DFT results

With rVV10, we obtain for glaserite-type K3NaSe2O8 a theoretical smallest direct gap of 3.789 eV. Calculations on FePtNi in P3m1, No. 156 ((0001) biaxial strain, ε∥ = -1.5%, ε⊥ = 0) with WC yield a magnetic moment of 1.22 μB/atom. With DFT-PBEsol, we obtain for LaLuAl2O6 in I-42m a lattice constant a of 5.230 Å, a lattice constant c of 7.504 Å, a density of 7.505 g/cm³, a mean distance to the nearest neighbour of 1.983 Å, a shortest distance from Lu to its first shell of neighbours of 2.256 Å and a longest distance from Lu to its first shell of neighbours of 2.256 Å. With DFT-PBE, we obtain for TaNb2CN2 in P-6m2, No. 187 a density of states within about 0.2 eV of the Fermi level of 0.423 states/eV per atom. With DFT-PBEsol, we obtain for Ba2Bi2O2Se3 in C2/m, No. 12 (+1.5% strain along the [010] axis, no transverse cell relaxation) an electron effective mass of 0.32 m_e. Calculations on Rb2Se3 in Cmc2_1, No. 36 (-1.5% uniaxial deformation along [010]) with DFT-PBEsol yield a lattice constant a of 7.634 Å, a lattice constant b of 10.82 Å, a lattice constant c of 7.754 Å, a density of 4.230 g/cm³, a mean distance to the nearest neighbour of 2.800 Å and a shortest distance from Rb to its first shell of neighbours of 3.352 Å. In experiments on Rb2Se3 (Cmc21), a = 7.856, b = 10.858, c = 7.977 Å (crystal structure determination, on the paper's own axes). With r²SCAN+SOC, we obtain for Pb5Si3C2 in Cm, No. 8 a density of states within about 0.2 eV of the Fermi level of 0.371 states/eV per atom. With HSEsol, we obtain for SrTi2PbO6 in P4/mmm, No. 123 (under an applied pressure of 2 GPa) a theoretical band gap of 3.22 eV. Experimentally, Pb0.5Sr0.5TiO3 (alloy) has an optical gap of 3.55 eV (film). Calculations on CuNiSe2 in P3m1, No. 156 (+2% (0001) biaxial strain) with DFT-r2SCAN yield a volume of 18.8 Å³/atom. Calculations on InAl2GaS6 in R3, No. 146 (+3.6% (11-20) biaxial strain) with DFT (LDA) yield a theoretical band gap of 1.22 eV. Calculations on breithauptite (NiSb) in P6_3/mmc, No. 194 (P63/mmc starting geometry) with DFT (LDA) yield a density of states within about 0.2 eV of the Fermi level of 0.474 states/eV per atom and a mean Fermi velocity of 6.352 10⁵ m/s. With rVV10, we obtain for GaB3N2As2 in Pmm2 a volume of 14.7 Å³/atom. With DFT-r2SCAN, we obtain for ordered Al1.5Ga0.5O3 in R3, No. 146 a theoretical smallest direct gap of 5.727 eV. In experiments on Al1.5Ga0.5O3 (alloy, R-3c), the band gap is 7.88 eV (film, XPS energy-loss onset). With PET-OMat-S (machine-learned potential), we obtain for TiPt2NiSi4 in Pm, No. 6 a volume of 14.7 Å³/atom. With r²SCAN+D3(BJ), we obtain for W2V2S5Te3 in Cm, No. 8 a shortest distance from Te to its first shell of neighbours of 2.692 Å and a longest distance from Te to its first shell of neighbours of 2.737 Å. Calculations on Cs4PtPdC4 in P-3m1 with DFT (LDA) (remark: doubtful: it includes the strain energy of another functional's geometry) yield a formation energy of 0.00 eV/atom. With DFT-PBEsol, we obtain for Zn2HfZrO6 in P4/mmm, No. 123 a theoretical band gap of 0.00 eV. With rev-vdW-DF2, we obtain for BiMnS3 in C2/m, No. 12 (+0.75% (010) biaxial strain) (remark: doubtful) a hole mass (harmonic mean over directions) of 0.865 m_e. With DFT-PBEsol, we obtain for Co4Mn3Al in Im-3m, No. 229 a magnetic moment of 1.50 μB/atom. Calculations on K2CoNiF6 in Fm-3m, No. 225 with DFT-r2SCAN yield a largest spin moment on one atom of 2.720 μB. Calculations on Fe4Co3Pd in Im-3m, No. 229 with SevenNet-l3i5 (machine-learned potential) yield a shear modulus (Hill average) of 38.30 GPa, a Young's modulus (Hill average) of 107.6 GPa, an elastic constant C11 of 205.4 GPa, an elastic constant C12 of 178.3 GPa and an elastic constant C44 of 74.28 GPa. Calculations on PbSn in R-3m, No. 166 with DFT-PBE yield a lowest optical phonon at the zone centre (negative if imaginary) of 31.36 cm⁻¹. With SevenNet-l3i5 (machine-learned potential), we obtain for Cd4AlVO8 in P2/m, No. 10 (remark: without LO-TO splitting) a highest zone-center phonon of 640 cm-1. With DFT-PBEsol, we obtain for 4H-GeC (-1% (0001) biaxial strain) an electron effective mass of 0.38 m_e. With MACE-MPA-0 (machine-learned potential), we obtain for cubic spinel In2ZnO4 a formation energy of -1.67 eV/atom. With PBE0@PBE, we obtain for scheelite-type HfGeO4 (under an applied pressure of 10 GPa) a theoretical smallest direct gap of 7.403 eV. Calculations on NbO in Pm-3m, No. 221 (+2% (001) biaxial strain) with DFT-PBE yield a volume of 13.3 Å³/atom. In experiments on unstrained NbO (Pm-3m), the volume is 12.44 Å³/atom (diffraction). With DFT-PBE, we obtain for La2RuAlO6 in P4/mmm, No. 123 (under an applied pressure of 3 GPa) (remark: doubtful) a magnetic moment of 0.06 μB/atom. With PET-OMAD-S (machine-learned potential), we obtain for MgScAlO4 in R3m, No. 160 a volume of 10.8 Å³/atom. With DFT-PBE, we obtain for HfZrSnO6 in P3m1, No. 156 (under an applied pressure of 5 GPa) a lattice constant a of 3.554 Å, a lattice constant c of 8.988 Å, a density of 8.183 g/cm³, a mean distance to the nearest neighbour of 2.187 Å, a shortest distance from O to its first shell of neighbours of 2.180 Å and a longest distance from O to its first shell of neighbours of 2.566 Å. With DFT-r2SCAN, we obtain for LiCr4Mn3O12 in Im-3, No. 204 a magnetic moment of 1.10 μB/atom. With PW91, we obtain for matlockite-type BaFBr in P4/nmm, No. 129 a volume of 26.1 Å³/atom. As measured, BaFBr (P4/nmm) has a volume of 25.20 Å³/atom (diffraction).